[r²SCAN] AgSbO3 (No. 51), elements: metals: energy cost of the most favourable interchange of two atoms of different species = 3.38 eV
[r²SCAN] CuNbO3 (No. 161): cell volume per atom = 11 Å^3/atom [measured: CuNbO3 (C2/m): volume = 13.54 Å³/atom (diffraction)]
[r²SCAN] (001)-oriented ScMg2Si2 surface (No. 127): specific surface energy = 0.9 J/m^2
[r²SCAN] (102)-oriented NaAgScInO4 surface (No. 11): specific surface energy = 1.0 J/m^2
[r²SCAN] Zr12Si8SeS3 (No. 2): volumetric mass density = 5.76 g/cm3, decomposition energy ΔEd (compound minus competing phases) = 40 meV per atom, E_coh = 6.08 eV/atom, DOS at the Fermi level = 0.31 per eV per atom
[r²SCAN] Mn4Co4Ni4GeSi3 (No. 65): bulk modulus = 200 GPa
[HSE] La6Sc4Ga5BO24 (No. 120): net spin moment = 0.0 μ_B/atom
[r²SCAN] (10-13)-oriented HfTiW2C4 surface (No. 164): work function Φ = 3.7 eV
[r²SCAN] Ti4C3 (No. 221): volumetric mass density = 4.74 g/cm3, decomposition energy ΔEd (compound minus competing phases) = 127 meV per atom, E_coh = 6.76 eV/atom, DOS at the Fermi level = 0.17 per eV per atom
[r²SCAN] CaIn2I4 (No. 62): shear elastic modulus = 7 GPa, Young's modulus = 17 GPa
[r2SCAN+U] MgNi2O3 (No. 160): shear elastic modulus = 108 GPa, Young's modulus = 273 GPa
[r2SCAN+rVV10] 2H-CrS2 (P63/mmc), (0001) surface: specific surface energy = 0.2 J/m^2
[r²SCAN] Ti2Pt3AuAl14 (P4mm), interstitial He (remark: in a cell of 40 atoms): binding energy for single-He insertion = -1.21 eV, effective volume of one added helium atom = 3.7 Å³
[r2SCAN+rVV10] (201)-oriented AgI surface (No. 129) (remark: perhaps lowered by a distortion): specific surface energy = 0.3 J/m^2
[r²SCAN] FeRuAl4 (No. 22): cell volume per atom = 13 Å^3/atom
[GGA-PBEsol] (100)-oriented La3Al surface (No. 139): work function Φ = 3.0 eV
[r2SCAN+rVV10] BaSc2Ge2 (No. 139), face: (0 0 1): weighted surface energy of the Wulff shape = 0.91 J/m^2, Wulff shape flatness = 1.68, elongation of the equilibrium morphology = 1, equilibrium crystal shape (ECS) sphericity Ψ = 0.86, ΔEf (5 nm particle) = -0.553 eV/atom, contribution of {001} to the surface area of the equilibrium crystal shape (ECS) = 9 %
[r²SCAN] Sc4As3Se (I4/mmm): shear elastic modulus = 64 GPa, Young's modulus = 155 GPa
[r2SCAN+rVV10] PbMgSe2 (R-3m): bulk modulus = 60 GPa
[r²SCAN] SrRh3O6 (C2/m): cell volume per atom = 14 Å^3/atom
[r²SCAN] TaRe3N6 (No. 193): bulk modulus = 263 GPa
[r²SCAN] Sr2Pt(OH)2S2 (C2/m): formation energy per atom = -1.7 eV/atom
[r²SCAN] Tb2Ge2O7 (Fd-3m), (211) surface (remark: 4f levels left out): ionisation energy = 6.0 eV
[an estimate of Ce³⁺'s light (PBEsol ΔSCF and a learned potential's force constants, scaled to measurement)] Na2Li2Sr2CaSi2N6 (No. 8): estimated photon energy of 5d → 4f emission from trivalent cerium = 1.66 eV